Computed values

NaCuMnTeSe in P3m1, periodic 3/3 multilayer
functional: BEEF-vdW
E_f: -0.50 eV per atom

ordered Fe3Al0.5Ga0.5 in P4/mmm, periodic 1/1 multilayer
functional: WC
magnetization M: 1.46 μB/atom

InB2 in P6/mmm
functional: PET-OMAD-S (machine-learned potential)
remark: doubtful: it relaxed to a cell whose proportions differ from the given one's by over 8%
elastic tensor component C11: 303.5 GPa
elastic tensor component C12: 116.6 GPa
elastic tensor component C13: 79.74 GPa
elastic tensor component C33: 135.1 GPa
elastic tensor component C44: -9.89 GPa

Rh6CoNi in P4/mmm, periodic 1/1 multilayer
functional: TM
remark: doubtful: it includes the strain energy of another functional's geometry
E_f: 0.05 eV per atom

SrCaMgH6 in P3m1, periodic 1/1 multilayer
functional: DFT (LDA)
remark: doubtful
average electron effective mass: 0.44 m_0

NaAgCu2Zr2S6 in C2/m, 2 + 2 superlattice
functional: DFT (r2SCAN)
avg. distance from Na to its 6 NNs: 2.949 Å
avg. distance from Ag to its 6 NNs: 2.916 Å

In8BiSb in P-3m1, periodic 1/1 multilayer
functional: DFT (r2SCAN)
remark: doubtful: differences from other cells or methods may come from unequal k-meshes, smearings or other settings
density: 7.530 g/cc
average nearest-neighbor distance ⟨d_NN⟩: 3.361 Å
lattice parameter a: 3.394 Å
lattice parameter c: 27.62 Å
avg. distance from Bi to its 12 NNs: 3.433 Å
avg. distance from Sb to its 12 NNs: 3.373 Å

MgCo2In in P4/mmm
functional: WC
mean density of states in a window of roughly ±0.4 eV centred on E_F: 1.426 states/eV per atom

anti-K2NiF4-type Ca4As2O
functional: DFT (PBEsol)
average volume per atom: 22.1 Å^3/atom

TbYCuInC in Pmmm, periodic 1/1 multilayer
functional: DFT (PBEsol)
mean density of states in a window of roughly ±0.4 eV centred on E_F: 1.790 states/eV per atom
degree of spin polarisation around E_F: -60.85 %
max. atomic spin moment m_s: 5.884 μ_B

MoPt3 in Pm-3m
functional: DFT (PBEsol)
lattice parameter a: 3.922 Å
density: 18.74 g/cc
average nearest-neighbor distance ⟨d_NN⟩: 2.774 Å
avg. distance from Pt to its 12 NNs: 2.774 Å

MnP-type PdSi in Pnma
functional: hybrid DFT (HSE06)
average volume per atom: 14.6 Å^3/atom
experiment: volume = 14.51 Å³/atom (diffraction)

MgAgHf2Zr2Pd2 in P4mm, periodic 1/1 multilayer
functional: DFT (PBEsol)
average volume per atom: 18.9 Å^3/atom

VFe2NiPt in P2/m, periodic 1/1 multilayer
functional: vdW-DF2
remark: doubtful
mean density of states in a window of roughly ±0.4 eV centred on E_F: 1.211 states/eV per atom
degree of spin polarisation around E_F: -15.64 %
max. atomic spin moment m_s: 2.083 μ_B

ordered Zr1.5Ti1.5Sn in P-6m2, periodic 1/1 multilayer
functional: BEEF-vdW
average volume per atom: 20.4 Å^3/atom

TiWCoAg in Pm
functional: hybrid DFT (HSE06)
remark: doubtful: it includes the strain energy of another functional's geometry
E_f: 0.37 eV per atom